First-principles data

When NaLiAg2S2 (P-4m2) is calculated with r2SCAN+rVV10, the volume per atom is 18.9 Å³ per atom.
We ran DFT-HSE06 on Cu2SnTe3 (#9) and found that its volume per atom is 29.1 Å³ per atom.
We ran DFT-r2SCAN on ScMnCo4 (P63mc) and found that its volume per atom is 13.0 Å³ per atom.
We ran DFT-r2SCAN on Ba2C2O (C2/m) and found that its volume per atom is 22.2 Å³ per atom.
When As2Se2S (#166) is calculated with r2SCAN+rVV10, the volume per atom is 22.1 Å³ per atom.
We ran r2SCAN+U on FrFeF3 (#15) and found that its volume per atom is 19.3 Å³ per atom.
We ran DFT-r2SCAN on LaPtAl (#57) and found that its volume per atom is 22.2 Å³ per atom.
When YBO3 (yttrium borate) (#14) is calculated with DFT-PBE, the volume per atom is 10.8 Å³ per atom. In the lab, YBO3 (Cmcm) shows a volume of 10.89 Å³/atom (diffraction).
When Na2BiAuO4 (#2) is calculated with DFT-r2SCAN, the volume per atom is 15.5 Å³ per atom.
We ran rev-vdW-DF2 on RbC8I (#44) and found that its volume per atom is 16.4 Å³ per atom.
When TlSiTe2 (#121) is calculated with DFT-r2SCAN, the volume per atom is 37.6 Å³ per atom.
When Cs6RbPdTe2 (#1) is calculated with DFT-PBE, the volume per atom is 61.3 Å³ per atom.
We ran PBE0 on KMg(CO3)(HCO3)·H2O (#1) and found that its volume per atom is 10.4 Å³ per atom.
We ran DFT-PBE on ZrNbW (#74) and found that its volume per atom is 19.4 Å³ per atom.
We ran r2SCAN+U+rVV10 on Cs2TiVCl6 (#164) and found that its volume per atom is 27.6 Å³ per atom.
When LiHSe (lithium hydrogen selenide) (#148) is calculated with DFT-PBE, the volume per atom is 23.3 Å³ per atom.
We ran DFT-r2SCAN on RbTlCl2 (#225) and found that its volume per atom is 29.3 Å³ per atom.
When La2Mo3O12 (C222) is calculated with DFT-PBE, the volume per atom is 21.2 Å³ per atom. Measurements on La2Mo3O12 (C2/c) find a volume of 15.21 Å³/atom (diffraction).
When Tl2SrO2F4 (Ccce) is calculated with DFT-PBE, the volume per atom is 15.4 Å³ per atom.
When alpha-lithium nitridoborate is calculated with DFT-PBE, the volume per atom is 9.4 Å³ per atom. Experiment gives it a volume of 9.45 Å³/atom (diffraction).
When Nb4C2Te3 (P-6m2) is calculated with DFT-PBE, the volume per atom is 19.9 Å³ per atom.
We ran r2SCAN+rVV10 on Y8C4I5 (#10) and found that its volume per atom is 25.5 Å³ per atom.
We ran r2SCAN+rVV10 on RbLaTa2O7 (P4/mmm) and found that its volume per atom is 15.1 Å³ per atom.
We ran DFT-r2SCAN on Ca2CoTeO6 (P21/c) and found that its volume per atom is 11.7 Å³ per atom.
When Hf2TaO6Br (#63) is calculated with r2SCAN+rVV10, the volume per atom is 15.5 Å³ per atom.
When Ho6Ir2Au (P-6) is calculated with DFT-r2SCAN, the volume per atom is 24.2 Å³ per atom.
When K3OsO6 (#4) is calculated with DFT-r2SCAN, the volume per atom is 16.6 Å³ per atom.
We ran r2SCAN+rVV10 on CuPtTe2Cl (P3m1) and found that its volume per atom is 24.2 Å³ per atom.
When K2TiO3 (potassium metatitanate) (#63) is calculated with DFT-PBE, the volume per atom is 16.4 Å³ per atom.
When Al3O3N (#166) is calculated with DFT-r2SCAN, the volume per atom is 9.1 Å³ per atom.
We ran r2SCAN+rVV10 on CsRbPt (#216) and found that its volume per atom is 40.8 Å³ per atom.
When GdTi3Bi4 (#69) is calculated with DFT-r2SCAN, the volume per atom is 23.8 Å³ per atom.